DFT results

DFT (PBEsol) gives TaK2FrO4 in I-42m a static relative permittivity of 10.8. DFT (PBEsol) predicts that rhombohedral perovskite AlLaO3 ((10-10)-plane biaxial strain: +2.4%) has a cell volume per atom of 11.1 Å³/atom. Experiment gives unstrained AlLaO3 (R-3c) a volume of 11.05 Å³/atom (diffraction). HSE06+D3(BJ) gives SnTiZrS6 in P3m1 a single-crystal elastic constant C33 of 51.75 GPa, a single-crystal elastic constant C44 of 15.93 GPa and a VRH Poisson's ratio of 0.218. hybrid DFT (HSE06) predicts that V3GeS8 in Immm has a DOS within ~0.4 eV of EF of 0.237 states/eV per atom, a spin polarization near the Fermi level of 92.43 % and a maximum local spin moment of 1.602 Bohr magnetons. DFT (r2SCAN) gives TaNbMo8 in Cmmm (+2% biaxial strain in the (001) plane, other dimensions held) a min. optical phonon freq. at Γ (imag. as negative) of 102.3 1/cm. DFT (r2SCAN) gives Au4CuSi in P4/mmm a ΔEf of 0.06 eV/atom. PET-OMat-S (machine-learned potential) gives NiPdNbTa in P4mm (remark: without LO-TO splitting) a highest optical phonon frequency at Γ of 217 1/cm. DFT (r2SCAN) predicts that PbTe3 in P4/mmm has a cell volume per atom of 33.7 Å³/atom. DFT (PBEsol) gives HgCd2STe2 in P3m1 a K0 of 46 GPa. DFT (r2SCAN) predicts that InNi4La in F-43m has a ΔEf of -0.26 eV/atom. r2SCAN+rVV10 gives InAgAuSn in I-4m2 a ΔEf of 0.02 eV/atom. TPSS predicts that Ga3WTi4 in P4/mmm has a DOS within ~0.2 eV of EF of 0.677 states/eV per atom.